Computed values

Br1 Cs2 I1 O8 (I-4m2, #119), +1.5% biaxial strain parallel to (001), zero out-of-plane strain
functional: r2SCAN+D3(BJ)-ATM
calculated smallest direct gap: 3.338 eV

wurtzite CdS
functional: rSCAN
calculated smallest direct gap: 1.594 eV
lab value: band gap 2.42 eV

C1 S1 Sc2 (R3m, #160), +2% biaxial strain parallel to (0001), zero out-of-plane strain
functional: HSE
calculated smallest direct gap: 1.499 eV

Cs1 H4 In1 (F-43m, #216)
functional: GGA-PBEsol
calculated smallest direct gap: 4.173 eV

O7 P2 Te2 (C2/m, #12)
functional: DD-r2SCANH+SOC
calculated smallest direct gap: 3.556 eV

wurtzite BeO (P63mc), +2% uniaxial strain along [1-100], other dimensions held
functional: HISS
calculated smallest direct gap: 10.59 eV
lab value: unstrained BeO (P63mc): band gap 10.6 eV

Al1 Cs2 H5 (P4/mmm, #123)
functional: DSH
calculated smallest direct gap: 5.215 eV

Cd1 Hg2 Se5 Zn2 (I-4m2, #119)
functional: GW (G0W0@r2SCAN)
calculated smallest direct gap: 0.829 eV